Mg<sub>2</sub>Zn<sub>2</sub>STe<sub>3</sub> [Pmm2]; MS0; mean atomic volume: 28.4 Å³ per atom
Cu<sub>2</sub>Al<sub>3</sub> [P-3m1]; DFT (PBEsol); mean atomic volume: 14.5 Å³ per atom
Rb<sub>2</sub>CaSnO<sub>4</sub> [P2/m]; MACE-MPA-0+D3(BJ) (machine-learned potential); mean atomic volume: 16.1 Å³ per atom
ZnYGaSn [Pmmm]; DFT (PBEsol); mean atomic volume: 20.2 Å³ per atom
monoclinic GaTe [C2/m], +4.5% uniaxial strain along [010]; rVV10; mean atomic volume: 31.8 Å³ per atom [observed: unstrained GaTe (C2/m): volume 29.94 Å³/atom (diffraction)]
SnGe5 [P63mc]; r2SCAN meta-GGA; mean atomic volume: 24.8 Å³ per atom
Ca<sub>2</sub>PtB [R3m]; r2SCAN meta-GGA; mean atomic volume: 23.5 Å³ per atom
Sc<sub>2</sub>In<sub>3</sub>GaN<sub>6</sub> [C2/m]; r2SCAN meta-GGA; mean atomic volume: 11.7 Å³ per atom